Compound & Symmetry & Case & Theory & Volume [Å³ per atom] & experiment \\
\hline
orthorhombic Ta₃BSb & No. 63 & NSP calculation & r2SCAN+rVV10 & 16.8 & - \\
triclinic MgMo₆S₈ & No. 2 & - & r²SCAN & 19.4 & - \\
CrCl2 & P21/c & - & r2SCAN+rVV10 & 22.1 & CrCl2 (Pnnm): volume 23.00 Å³/atom (diffraction) \\
monoclinic zirconium trisulfide & No. 11 & - & r2SCAN+rVV10 & 20.9 & - \\
spinel Y₂MgSe₄ & - & - & r²SCAN & 28.1 & - \\
chalcopyrite magnesium germanium arsenide & - & - & r²SCAN & 24.7 & - \\
tetragonal lutetium oxyiodide & No. 129 & - & r2SCAN+D4 & 22.9 & volume 22.80 Å³/atom (293 K, diffraction) \\
MgCu2-type SrAl2 & Fd-3m & - & GGA-PBE & 23.7 & - \\